Computed values

Pd7Mo (I4/mmm) (-2.25% (100) biaxial strain) was studied in hybrid DFT (HSE06), where its computed electronic band gap equals 0.00 eV.
AgOsTaO6 (P312) (+1% (0001) biaxial strain) was studied in DFT (LDA), where its computed electronic band gap equals 0.00 eV.
Within HSE06+D3(BJ), LaCdGeI (R-3m) is found to have a computed electronic band gap of 1.18 eV.
Within HSEsol, Pd2PtCo (Pmmm) is found to have a computed electronic band gap of 0.00 eV.
BiAgCa (P63mc) was studied in hybrid DFT (HSE06), where its computed electronic band gap equals 0.19 eV.
Within DD-RSH-CAM, ordered ZnTe0.5Se0.5 (P-4m2) is found to have a computed electronic band gap of 2.38 eV. Experiment gives ZnTe0.5Se0.5 (alloy, F-43m) a band gap of 2.12 eV.
Within hybrid DFT (HSE06), PdNiPt2Zr4 (Pm) (+1.6% (001) biaxial strain) is found to have a computed electronic band gap of 0.00 eV.
Within B1WC, ZnSnPb2Se4 (Pm) is found to have a computed electronic band gap of 1.15 eV.
Within DFT (PBEsol), NiZr2Si (Amm2) is found to have a computed electronic band gap of 0.00 eV.
Within PBEsol+D3, AgAuCl6 (P312) (+0.75% (0001) biaxial strain) is found to have a computed electronic band gap of 0.38 eV.
Al2PdFe2B2 (Cmmm) (ε_biax = -2.4% in the (001) plane, all other strains zero) was studied in PBEsol+DMFT, where its computed electronic band gap equals 0.00 eV.
Mo3Pt2Cu3 (R32) was studied in optB88-vdW, where its computed electronic band gap equals 0.00 eV.
Sn4Pd2Ni (Cm) was studied in HISS, where its computed electronic band gap equals 0.00 eV.
CuAg (P4/mmm) (+1% [100] uniaxial strain) was studied in LAK, where its computed electronic band gap equals 0.00 eV.
Within DFT (r2SCAN), MnMgSi (P4/nmm) (+1.2% [001] uniaxial strain) is found to have a computed electronic band gap of 0.00 eV.
Within DFT (r2SCAN), Ru2Co3Mo3 (Pmm2) is found to have a computed electronic band gap of 0.00 eV.
Within rev-vdW-DF2, ordered Hf0.8Zr0.2S2 (C2/m) (shear strain of +1.5% between the [010] and [001] directions) is found to have a computed electronic band gap of 0.84 eV.
ordered In0.5Ga0.5P (P3m1) was studied in HSE06@PBE, where its computed electronic band gap equals 1.45 eV. Experimentally, In0.5Ga0.5P (phase not stated) has a band gap of 1.83 eV (p-type layer in tandem cell).
Within hybrid DFT (HSE06), GdSn3 (P4/mmm) (-1.5% uniaxial strain along [110]) is found to have a computed electronic band gap of 0.00 eV.
Within hybrid DFT (HSE06), SbAsTe3 (P21/m) is found to have a computed electronic band gap of 0.52 eV.
Within DFT (r2SCAN), Rb2I3BrF2 (I4mm) is found to have a computed electronic band gap of 1.36 eV.
Within DFT (LDA), Nb3Se2 (I4/mmm) (+3% (001) biaxial strain) is found to have a computed electronic band gap of 0.00 eV.
C6H12Bi2O8 (P-1) was studied in HSE06+D3, where its computed electronic band gap equals 2.97 eV.
CrSO6 (P4/mmm) was studied in hybrid DFT (HSE06), where its computed electronic band gap equals 0.00 eV.
InAl5As3P3 (P3m1) (-2.25% uniaxial strain along [11-20], other dimensions held) was studied in hybrid DFT (HSE06), where its computed electronic band gap equals 1.04 eV.
TaLiO3 (Cmcm) was studied in HSE06@PBE, where its computed electronic band gap equals 5.57 eV. When TaLiO3 (R3c) is measured, the band gap is 4.8 eV (powder, UV-vis diffuse reflectance).
Within hybrid DFT (HSE06), ordered Cd0.5Hg0.5S0.5Se0.5 (P3m1) is found to have a computed electronic band gap of 0.76 eV.
Within RS-DDH, CuAg2F4 (Cmce) (-0.5% (001) biaxial strain) (remark: doubtful: the step to a band edge, which was taken from another method's bands, may not hold here) is found to have a computed electronic band gap of 3.34 eV.
Within hybrid DFT (HSE06), Sn2Pb3Se3Te2 (R-3m) is found to have a computed electronic band gap of 0.41 eV.
Co (Cmcm) (non-spin-polarized) was studied in hybrid DFT (HSE06), where its computed electronic band gap equals 0.00 eV. In the lab, Co (P63/mmc) shows a band gap of 0 eV (a metal, no gap).
ordered Mg0.25Hg0.75Se (Fmm2) was studied in hybrid DFT (HSE06), where its computed electronic band gap equals 0.78 eV.
Hf3NbN (Pm-3m) was studied in WC, where its computed electronic band gap equals 0.00 eV.